Computed values

cubic ZnTe (space group F-43m, cubic), under +2.25% shear between [110] and [001] / HSE06 / calculated VBM–CBM gap 2.2 eV [experimental value: unstrained ZnTe (F-43m): band gap 2.26 eV (bulk)]
rhombohedral ordered Ge₀.₈₇₅Si₀.₁₂₅ (space group R3m, rhombohedral) / LDA / calculated VBM–CBM gap 0.4 eV
tetragonal LiZr₅ (space group P4/mmm, tetragonal) / HISS (remark: without LO-TO splitting) / maximum zone-center phonon frequency (no LO-TO splitting) 364 cm-1
TiC (space group P-6m2), on the lattice of TiN / HISS (remark: without LO-TO splitting) / maximum zone-center phonon frequency (no LO-TO splitting) 233 cm-1
hexagonal Cu₃Zr₃SiGe₂ (space group P-62m, hexagonal) / PET-OMat-S (machine-learned potential) (remark: without LO-TO splitting) / maximum zone-center phonon frequency (no LO-TO splitting) 288 cm-1
orthorhombic ordered BaAu₂Al₀.₅Ga₀.₅Ge (space group C222, orthorhombic) / r²SCAN / volume per atom 23 Å^3/atom
Ti2NbMoN2 (space group P4mm) / HSEsol / DOS near E_F (about ±0.4 eV) 0.361 states/eV per atom
monoclinic Ge₂TiF₈ (space group C2/m, monoclinic) / LDA (remark: doubtful: it relaxed to a cell whose proportions differ from the given one's by over 8%) / volume per atom 13 Å^3/atom
tetragonal CuFeN (space group P4/nmm, tetragonal), at 12 GPa / TPSS / calculated VBM–CBM gap 0.0 eV
chalcostibite CuSbS₂, biaxial ε_∥ = -1.6%, (001) plane / PBEsol (remark: without LO-TO splitting) / maximum zone-center phonon frequency (no LO-TO splitting) 352 cm-1 [experimental value: CuSbS2 (orthorhombic chalcostibite, Pnma): highest zone-centre phonon 332 cm⁻¹ (film, Raman spectroscopy)]
hexagonal Sn₃Ag₂Ba (space group P6/mmm, hexagonal) / PET-OMat-S (machine-learned potential) (remark: without LO-TO splitting) / maximum zone-center phonon frequency (no LO-TO splitting) 147 cm-1
Fr2Cs6Te3Se (space group Fmm2) / r²SCAN / electron effective mass m* 0.32 mₑ
tetragonal Ni₂RhSc₃ (space group P4/mmm, tetragonal) / rev-vdW-DF2 / heat of formation -0.7 eV/atom
monoclinic Nb₂TaC₂ (space group C2/m, monoclinic) / r²SCAN / volume per atom 13 Å^3/atom
orthorhombic ordered Sn₀.₅Ge₀.₄Si₀.₁ (space group Imm2, orthorhombic), at 4 GPa / r²SCAN / DOS near E_F (about ±0.2 eV) 0.040 states/eV per atom
tetragonal ordered Ba₀.₅Sr₀.₅La₂CdO₅ (space group I422, tetragonal), same cell size and shape as BaSrLa₄Zn₂O₁₀ / r2SCAN+D3(BJ)-ATM (remark: without LO-TO splitting) / maximum zone-center phonon frequency (no LO-TO splitting) 696 cm-1